DFT results

PBE predicts that cubic vanadium nitride has a volume of 9 Å^3/atom. As measured, it has a volume of 8.77 Å³/atom (diffraction).
r2SCAN predicts that B$_{14}$H$_{19}$K$_{3}$ (P1, No. 1) (ISPIN = 1) has a volume of 11 Å^3/atom.
r2SCAN predicts that BeO$_{3}$Si (Aem2, No. 39) has a volume of 10 Å^3/atom.
r2SCAN predicts that Cu$_{2}$FeK$_{3}$O$_{4}$ (P4$_{2}$/n, No. 86) has a volume of 19 Å^3/atom.
r2SCAN+U predicts that AlMnO$_{4}$V (Imma, No. 74) has a volume of 10 Å^3/atom.
PBE predicts that Bi$_{2}$GeO$_{5}$ (Cmc2$_{1}$, No. 36) has a volume of 15 Å^3/atom. Experiment gives it a volume of 14.46 Å³/atom (diffraction).
r2SCAN predicts that LiBeSb (F-43m) has a volume of 18 Å^3/atom. In experiments on LiBeSb (P63mc), the volume is 16.78 Å³/atom (diffraction).
r2SCAN gives LiAlS2 (R32) a volume of 25 Å^3/atom.
r2SCAN+rVV10 predicts that F$_{8}$SiTh (Amm2, No. 38) has a volume of 14 Å^3/atom.
r2SCAN predicts that AuCeSb$_{2}$ (P4/nmm, No. 129) has a volume of 26 Å^3/atom.
PBE predicts that C15b Cu$_{4}$MgSn has a volume of 15 Å^3/atom.
r2SCAN predicts that CdPd2F6 (Pmn21) has a volume of 15 Å^3/atom.
r2SCAN gives Li$_{2}$MnN$_{4}$Sr$_{2}$ (Cc, No. 9) a volume of 14 Å^3/atom.
rev-vdW-DF2 gives PbO (I4/mmm) a volume of 27 Å^3/atom. Experimentally, PbO (P4/nmm) has a volume of 19.83 Å³/atom (295 K, diffraction).
r2SCAN gives AlBaZn (P$\bar{6}$m2, No. 187) a volume of 30 Å^3/atom.
r2SCAN+U gives Mn$_{2}$O$_{5}$P (C2/c, No. 15) a volume of 11 Å^3/atom.
r2SCAN predicts that LiTbMgCd4 (I-4m2) has a volume of 21 Å^3/atom.
r2SCANh gives Ba$_{2}$NbO$_{6}$Rh (Fm$\bar{3}$m, No. 225) a volume of 13 Å^3/atom.
r2SCAN gives AgInTe$_{4}$Zn$_{2}$ (I$\bar{4}$2m, No. 121) a volume of 31 Å^3/atom.
r2SCAN gives YbNi2B2C (I4/mmm) a volume of 11 Å^3/atom.
r2SCAN+rVV10 predicts that Li$_{2}$GeF$_{6}$ (lithium hexafluorogermanate) (P$\bar{3}$1m, No. 162) has a volume of 11 Å^3/atom. In the lab, Li2GeF6 (P321) shows a volume of 10.48 Å³/atom (diffraction).
r2SCAN gives Rb$_{2}$Te$_{2}$Zn (Ibam, No. 72) a volume of 39 Å^3/atom.
r2SCAN gives CsSnBr3 (R3c) a volume of 40 Å^3/atom.
r2SCAN predicts that LiTaF$_{6}$ (lithium hexafluorotantalate) (R$\bar{3}$, No. 148) has a volume of 13 Å^3/atom.
r2SCAN+rVV10 gives Li$_{2}$PbF$_{6}$ (lithium hexafluoroplumbate) (R$\bar{3}$, No. 148) a volume of 12 Å^3/atom.
r2SCAN predicts that LiOs$_{2}$ (P$\bar{3}$m1, No. 164) has a volume of 14 Å^3/atom.
PBEsol predicts that LaCuSnS3 (Pmmn) has a volume of 22 Å^3/atom.
r2SCAN predicts that Ca2ScRuO6 (P1) has a volume of 12 Å^3/atom.
r2SCAN+rVV10 gives In2AlI7 (P1) a volume of 43 Å^3/atom.
r2SCAN+rVV10 gives F$_{6}$GdRb$_{3}$ (P$\bar{3}$m1, No. 164) a volume of 19 Å^3/atom.
r2SCAN predicts that GeS$_{2}$ (germanium disulfide) (Fdd2, No. 43) has a volume of 27 Å^3/atom. Experiment gives it a volume of 24.82 Å³/atom (diffraction).
r2SCAN gives Ba$_{6}$O$_{17}$V$_{2}$W$_{2}$ (R$\bar{3}$m, No. 166) a volume of 15 Å^3/atom.